DFT results

When unstrained AlN (P63mc) is measured, the band gap is 6.02 eV. According to WC, wurtzite aluminium nitride ([0001], [11̄00] shear strain component = +2.25%) has a calculated smallest direct gap of 4.163 eV. At the r²SCAN+D4 level, In4P3Sb (Amm2) shows a volume of 27.7 Å³/atom. According to r2SCAN, MnAg2SnTe4 (I-42m) has a net moment of 0.62 μB/atom. At the PET-OMat-S (machine-learned potential) level, GaAl₃P₃Sb (Cm) shows a volume of 23.0 Å³/atom. According to SCAN, YTiAg4 (Cmmm) has an energy of formation of -0.17 eV/atom. At the r2SCAN level, La₄HfZr₃Ge₄ (C2/m) shows a density of 7.068 g/cm³, a mean distance to the nearest neighbour of 2.990 Å, a lattice constant a of 6.066 Å, a lattice constant b of 16.58 Å, a lattice constant c of 6.066 Å and a β of the conventional cell of 90.45 °. At the r²SCAN+D3(BJ) level, AlInN₂ (P4̄m2) (+2% axial strain in the [100] direction) shows a lowest optical phonon at the zone centre (negative if imaginary) of 212.6 cm⁻¹, a mean electronic relative permittivity of 5.659 and a long-wavelength refractive index (mean over directions) of 2.379. According to LDA, Zn₃CdSSe₂Te (Cm) (remark: doubtful: it includes the strain energy of another functional's geometry) has an energy of mixing from Zn4SSe2Te and Cd4SSe2Te in the Cm structure of 9.263 meV/atom. At the HSE06 level, Zn₂ScGa₃O₈ (R3̄m) shows a calculated smallest direct gap of 4.482 eV. According to PBEsol, ZnHg5S2Te4 (P3m1) has an energy of formation of -0.17 eV/atom. According to PBEsol, MgNdPtGe₂ (I4̄m2) has an energy of formation of -0.79 eV/atom. According to AM05, MgScSn₂ (P4/mmm) has a volume of 22.4 Å³/atom. At the PBEsol level, ScSbNi₂O₆ (R3) (biaxial ε_∥ = -0.5%, (112̄0) plane) (remark: not the ground state) shows a volume of 10.7 Å³/atom. According to HSE06, Cs2Hg3Ti2S8 (P-1) has an energy of formation of -1.00 eV/atom. According to r2SCAN, SrPdAlSi₂ (I4̄m2) has a volume of 18.6 Å³/atom. According to M06-2X, SrAc₂S₂H₄ (I4/mmm) has a calculated smallest direct gap of 5.298 eV. According to HSE06, scheelite-type hafnium germanate (+2.4% axial strain in the [100] direction) has a calculated smallest direct gap of 6.120 eV. At the optB88-vdW level, W₃MoSe₂Te₆ (P3m1) (+2.4% axial strain in the [11̄00] direction) shows a calculated smallest direct gap of 0.227 eV. At the LDA level, barium fluorotitanate (BaTiF₆) (Fm3̄m) shows a bulk modulus of 53 GPa. In the lab, unstrained BaWO4 (I41/a) shows a refractive index of 1.84. According to r2SCAN, scheelite-type BaWO4 (I41/a) (-3% biaxial strain in the (001) plane) has a lowest optical phonon at the zone centre (negative if imaginary) of 56.56 cm⁻¹, a mean electronic relative permittivity of 3.315, a long-wavelength refractive index (mean over directions) of 1.821 and a birefringence (extraordinary less ordinary index) of 0.002. At the r2SCAN level, BaGeAs₂O₈ (C2/m) (biaxial ε_∥ = -1%, (001) plane) shows a lattice constant a of 8.025 Å, a lattice constant b of 5.271 Å, a lattice constant c of 7.858 Å, a density of 4.894 g/cm³, a shortest distance from Ge to its first shell of neighbours of 1.840 Å and a longest distance from Ge to its first shell of neighbours of 1.894 Å. According to r2SCAN, Y₃Ag₂In (P4/mmm) has a phonon-limited resistivity at 300 K of 39.0 μΩ cm. At the PET-OMat-S+D3(BJ) (machine-learned potential) level, Bi4Se4I3Cl (Cm) shows a volume of 32.9 Å³/atom. At the r2SCAN level, BeZn₂O₃ (Cmc2₁) shows a highest zone-centre vibration of the computed cell of 735.1 cm⁻¹ and an energy of mixing from BeO and ZnO in the P63mc structure of 20.77 meV/atom. According to r2SCAN, RbKTl₂Au₄Te₄ (C2/m) has an energy of formation of -0.50 eV/atom. In the lab, unstrained Sr2InTaO6 (P21/c) shows a band gap of 3.84 eV (powder, diffuse reflectance). According to r2SCAN, Sr2InTaO6 (C2/m) (on the lattice of Sr2GaTaO6) has a calculated band gap of 5.08 eV. At the PBEsol+D3(BJ) level, Al₃Ga₂Sb₂As₃ (Cm) (biaxial ε_∥ = -0.5%, (001) plane) shows a calculated band gap of 0.82 eV. At the PET-MAD-S 1.6+D3(BJ) (machine-learned potential) level, K₂NaLiSSe (Pmm2) (biaxial ε_∥ = +0.5%, (100) plane) shows a volume of 24.7 Å³/atom. According to TM, Sc₃GeSe₂ (Immm) (+3% axial strain in the [100] direction) has a density of states within about 0.2 eV of the Fermi level of 0.334 states/eV per atom, an energy relative to the unstrained cell of 6.352 meV/atom and a uniaxial stress, positive in tension of 3.491 GPa. According to r2SCAN, RuAl₅ (P3̄m1) has a resistivity from phonons at 300 K (in the basal plane) of 5.270 μΩ cm, a resistivity from phonons at 300 K (along c) of 5.543 μΩ cm, an electron-phonon coupling constant λ of 0.417 and an electrons' mean free path at 300 K of 16.54 nm. At the r2SCAN level, Rb₂LaScS₄ (P2/m) shows an energy of formation of -2.07 eV/atom. At the BEEF-vdW level, ScAuIn5 (P4/mmm) shows an energy of formation of -0.15 eV/atom.